At the rMGGAC level, Pb2SnCdSe4 (Pm) shows a calculated bandgap energy of 1.39 eV. According to HSE, InAl5AsSb5 (P3m1, No. 156) (under an applied pressure of 1.5 GPa) (remark: without LO-TO splitting) has a highest phonon wavenumber at q = 0 (without LO–TO splitting) of 373 1/cm. At the HSE level, D022 TaPd3 (I4/mmm, No. 139) (ε_biax = +3% in the (001) plane) shows a V/N of 15.5 A^3/atom. In experiments on unstrained TaPd3 (I4/mmm), the volume is 15.01 Å³/atom (diffraction). According to HSE, ordered CaAuAs0.5Sb0.5 (P3m1, No. 156) has a ΔHf of -0.90 eV atom⁻¹. According to r²SCAN, Zn4InGaO7 (P63/mmc) (-2.4% biaxial strain in the (0001) plane) has a strain energy of 12.63 meV/atom and an average in-plane stress (tensile positive) of -7.433 GPa. According to r²SCAN, TiTaAuC (R3m) has a density of states N(E) averaged over approximately EF ± 0.2 eV of 0.310 states/eV per atom, a ⟨vF⟩ of 3.025 10⁵ m/s, an isotropically averaged Drude plasma energy of 2.424 eV, a bare in-plane plasma frequency ωp,ab of 2.730 eV, a Drude plasma frequency for light polarized along c of 1.649 eV and a ⟨ρλ⟩ (orientational average) of 31.29 10⁻¹⁶ Ω m². At the PET-OMAD-S (machine-learned potential) level, MoNb2N3 (Cm, No. 8) (remark: without LO-TO splitting) shows a highest phonon wavenumber at q = 0 (without LO–TO splitting) of 555 1/cm. According to MACE-MPA-0 (machine-learned potential), ordered PbSnSeS0.5Te0.5 (Pmmm, No. 47) has a ΔHf of -0.45 eV atom⁻¹. According to TASK, ordered HgSe0.6Te0.4 (Imm2, No. 44) has a calculated bandgap energy of 0.00 eV. At the PET-MAD-S 1.6 (machine-learned potential) level, Ti3Zn6SiGe2 (C2/m, No. 12) shows a polycrystalline transverse sound velocity of 2.871 km/s and a θD^el of 390.4 K. According to r²SCAN, SrMg6Y (P4/mmm, No. 123) has a ΔHf of -0.01 eV atom⁻¹. According to SevenNet-0 (machine-learned potential), BNbO4 (F-43m, No. 216) (+2% equibiaxial strain in (001), other strain components zero) has a strain energy of 12.58 meV/atom and an average in-plane stress (tensile positive) of 5.210 GPa.